Calculated properties

| Crystal | Space group | Case | Functional | Remark | Result | experiment |
|---|---|---|---|---|---|---|
| zinc oxide (ZnO) | - | - | rev-vdW-DF2 | without LO-TO splitting | top optical phonon 522 cm⁻¹ | highest zone-centre phonon 551.7 cm⁻¹ (single crystal, 10 K, inelastic neutron scattering) |
| scheelite-type strontium molybdate | I4₁/a | - | BEEF-vdW | - | lattice constant a 5.493 Å; lattice constant c 12.309 Å | a = 5.394, c = 12.019 Å (scheelite, laboratory powder x-ray diffraction) |
| YBCO (Ba2YCu3O7) | - | - | r2SCAN | - | volume 13.2 Å³ per atom | volume 13.24 Å³/atom (diffraction) |
| LaIr3 | R-3m | - | r2SCAN | - | energy of formation -0.58 eV per atom | - |
| cesium antimonide Cs₂Sb | Pnma | - | r²SCANh | - | calculated least direct gap 0.97 eV | - |
| scheelite-type europium(II) tungstate | - | - | PBEsol | - | energy of formation -2.69 eV per atom | - |
| thallium mercury sulfide Tl₂Hg₃S₄ | C2/c | - | PBEsol | - | volume 25.1 Å³ per atom | volume 25.07 Å³/atom (293 K, diffraction) |
| sulvanite Cu₃VS₄ | - | - | PBE | - | highest phonon at Γ with LO-TO splitting 443 cm⁻¹ | - |
| D03 triiron silicide | - | - | MS2 | in its own antiferromagnetic order | net moment 0.00 μB per atom | saturation moment per atom 1.2 μB (saturation magnetization) |
| rock-salt thorium mononitride | - | - | SCAN | - | energy of formation -1.69 eV per atom | formation enthalpy -2.027 eV/atom (298.15 K, National Bureau of Standards selected value) |
| skutterudite CeFe₄P₁₂ | - | - | HSE06+D3 | - | energy of formation -0.63 eV per atom | - |
| forsterite (magnesium orthosilicate) | Pnma | - | PBE0 | - | calculated least direct gap 7.44 eV | optical gap 7.5 eV (forsterite, single crystal, onset of absorption, possibly excitonic, band gap may be higher, optical transmission) |
| corundum-type V2O3 | R-3c | - | optB88-vdW | - | isotropic shear modulus 97.8 GPa; isotropic Young's modulus 254 GPa; isotropic Poisson's ratio 0.301; elastic constant C11 306 GPa; elastic constant C12 135 GPa; elastic constant C13 176 GPa | shear modulus 81.2 GPa (α-Al2O3 type (trigonal), single crystal, 298 K, Hill average, ultrasonic pulse), Poisson's ratio 0.294 (α-Al2O3 type (trigonal), single crystal, 298 K, Hill average, ultrasonic pulse), C11 216 GPa (trigonal, single crystal, 293 K, ultrasonic), C12 71.5 GPa (high-temperature metallic phase, 298 K), C13 148 GPa (trigonal, single crystal, 293 K, ultrasonic) |
| cesium metavanadate (CsVO₃) | Pbcm | on the r2SCAN structure | CAM-B3LYP | - | calculated band gap 7.92 eV | band gap 3.1 eV (powder, 295 K, diffuse reflectance) |
| rock-salt potassium hydride | - | - | r²SCAN0 | - | volume 22.5 Å³ per atom | volume 23.15 Å³/atom (diffraction) |
| cerium copper silicide CeCu₂Si₂ | I4/mmm | - | AM05 | - | spin moment of Ce 0.00 μB | ordered moment 0.1 μB (ThCr2Si2 type, for Ce, incommensurate spin-density-wave order, neutron diffraction) |
| LaOs₂ intermetallic | P6₃/mmc | - | revTPSS | - | spin moment of Os 0.00 μB | - |
| chalcopyrite magnesium silicon phosphide | - | - | BEEF-vdW | - | energy of formation -0.46 eV per atom | - |
| cesium bismuth telluride (CsBi₄Te₆) | C2/m | - | vdW-DF2 | - | lattice constant a 54.737 Å; lattice constant b 4.619 Å; lattice constant c 15.062 Å; cell angle β 100.72 degrees | a = 51.92, b = 4.402, c = 14.512 Å (single crystal, 293 K, single-crystal X-ray diffraction, on the paper's own axes) |
| barium hexaferrite (BaFe₁₂O₁₉) | P6₃/mmc | - | r²SCAN+rVV10 | with HSE06's ε∞ | highest phonon at Γ with LO-TO splitting 731 cm⁻¹ | - |
| zirconium germanide Zr₅Ge₃ | P6₃/mcm | - | PBE | - | lattice constant a 8.099 Å; lattice constant c 5.625 Å | a = 8.01 Å (D8_8) |
| chalcopyrite copper aluminum disulfide | - | on the r2SCAN structure | B3LYP | - | calculated band gap 3.55 eV | band gap 3.5 eV (chalcopyrite, direct) |
| Magnéli phase V₅O₉ | - | - | rVV10 | - | net moment 0.50 μB per atom | - |
| Ni3P | I-4 | - | BLYP | - | net moment 0.00 μB per atom | - |